Compound  Space group  System  Method  Remark  Result  measured
BaAuBi  P63/mmc  -  SCAN  -  formation energy from the elements -0.98 eV atom⁻¹  -
triclinic C10H6Se2  P-1  under an applied pressure of 0.5 GPa  r²SCAN+D3(BJ)  -  effective mass of electrons 1.31 mₑ  -
tetragonal AsRh4Zn3  I4/mmm  -  PBEsol+DMFT  -  computed band gap Eg 0.00 eV  -
monoclinic CuNi2S6  C2/m  constrained to the Ni2CuSe6 lattice  LDA  -  density of states N(E) averaged over approximately EF ± 0.2 eV 0.431 states/eV per atom  -
tetragonal CoTa2  I4/mcm  uniaxially strained by +3% along [110]  EAM (force field)  -  cell volume per atom 15.9 Å^3/atom  unstrained CoTa2 (I4/mcm): volume = 15.49 Å³/atom (diffraction)
trigonal MoSe3Te3W2  P3m1  under an applied pressure of 3 GPa  HSE06  -  computed band gap Eg 0.00 eV  -
rhombohedral ordered Mg0.25Cd0.25Zn0.5S  R3m  -  r²SCAN  -  effective mass of electrons 0.21 mₑ  -
tetragonal AlMgPt2  P4/mmm  uniaxially strained by +1% along [001]  r²SCAN  -  mean transverse normal strain -0.342 %  -
triclinic C18H12F4  P-1  -  rVV10  doubtful: the cell isn't fully relaxed  effective mass of electrons 1.82 mₑ  -
tetragonal AuC2Na  P4/mmm  biaxially strained by +2% in the (001) plane  r²SCAN  -  energy relative to the unstrained structure 2.433 meV/atom; ⟨σ∥⟩ (tension positive) 1.027 GPa  -
monoclinic AlCoGeSc2  C2/m  -  LDA  doubtful: it includes the strain energy of another functional's geometry  formation energy from the elements -0.69 eV atom⁻¹  -
RbNaGeF6  P312  -  PBEsol  -  min. optical phonon freq. at Γ (imag. as negative) 47.52 cm^-1; average ε∞ 1.849; long-wavelength index of refraction (isotropic average) 1.360; birefringence (ne − no) -0.005  -
tetragonal Ga5OsU  P4/mmm  biaxially strained by +3% in the (100) plane  r²SCAN  -  cell volume per atom 19.0 Å^3/atom  -
monoclinic Na2O3Pt  C2/m  -  PBEsol  -  computed minimum direct band gap 1.627 eV  -
cubic Fe4TiZn  F-43m  biaxially strained by +1.6% in the (110) plane  r²SCAN  doubtful  computed band gap Eg 0.00 eV  -
monoclinic Ag3Cu4Ru  P2/m  -  r²SCAN  -  formation energy from the elements 0.29 eV atom⁻¹  -
hexagonal Ge6Ni6Ti  P6/mmm  -  PBEsol  -  density of states N(E) averaged over approximately EF ± 0.4 eV 0.638 states/eV per atom; spin polarization around the Fermi energy -0.61 %; Hill shear modulus 77.16 GPa; Hill-averaged Young's modulus 201.3 GPa; C11 250.2 GPa; C12 117.1 GPa  -
alpha-Bi2O3  P21/c  -2% uniaxial strain along [100]  PBEsol  -  direction-averaged hole mass mh (harmonic mean) 1.276 mₑ; energy relative to the unstrained structure 1.357 meV/atom; stress along the uniaxial loading direction (positive for tension) -1.283 GPa  -
trigonal NbPtSTe3  P3m1  -  rVV10  -  formation energy from the elements -0.44 eV atom⁻¹  -
orthorhombic Fe3Mn2NiPt2  Pmm2  under an applied pressure of 3 GPa  HSE06  not the ground state; doubtful: it relaxed to a cell whose proportions differ from the given one's by over 8%  cell volume per atom 13.9 Å^3/atom  -
orthorhombic Cu2TaW3  Cmmm  -  MVS  -  density of states N(E) averaged over approximately EF ± 0.2 eV 0.674 states/eV per atom  -
hexagonal Al2CuInO4  P-6m2  uniaxially strained by -0.75% along [11-20]  r²SCAN  -  energy relative to the unstrained structure 0.630 meV/atom; stress along the uniaxial loading direction (positive for tension) -2.280 GPa  -
orthorhombic Ba3Mn2O7  Imm2  -  PBEsol  -  cell volume per atom 13.4 Å^3/atom  -
BaAgCuSe2  Cmme  -  HSE12+SOC  without LO-TO splitting  top zone-centre optical mode 289 cm^-1  -
monoclinic CaGa4O7  C2/c  uniaxially strained by +1.5% along [010], zero transverse strain  r²SCAN  -  energy relative to the unstrained structure 1.523 meV/atom; stress along the uniaxial loading direction (positive for tension) 2.612 GPa  -
rhombohedral Br6CsI  R-3  -  DD-r²SCANH  -  computed minimum direct band gap 3.447 eV; median optical transition energy E_med 5.150 eV  -
W3MoN4  Cm  -  BLYP  -  density of states N(E) averaged over approximately EF ± 0.4 eV 0.552 states/eV per atom  -
rhombohedral Co5Pd3  R3m  nonmagnetic calculation  optPBE-vdW  -  density of states N(E) averaged over approximately EF ± 0.2 eV 2.566 states/eV per atom  -
monoclinic Ba2Bi2O5  P2_1/c  under an applied pressure of 1.5 GPa  r²SCAN  -  d_max from O to its first coordination shell 2.262 angstrom; relative change in volume ΔV/V0 -3.063 %  -
tetragonal Al3Cr4Hf  P4/mmm  -  rVV10  -  min. optical phonon freq. at Γ (imag. as negative) 96.92 cm^-1  -
Ni3Cu5  P4mm  -1% uniaxial strain along [110]  PET-OMat-S (machine-learned potential)  -  energy relative to the unstrained structure 0.644 meV/atom; stress along the uniaxial loading direction (positive for tension) -1.885 GPa  -
trigonal Hf5Ta4  P-3m1  -  PBEsol  -  density of states N(E) averaged over approximately EF ± 0.2 eV 1.318 states/eV per atom; Hill shear modulus 41.91 GPa; Hill-averaged Young's modulus 114.1 GPa; C11 207.5 GPa; C12 126.4 GPa; C13 85.46 GPa  -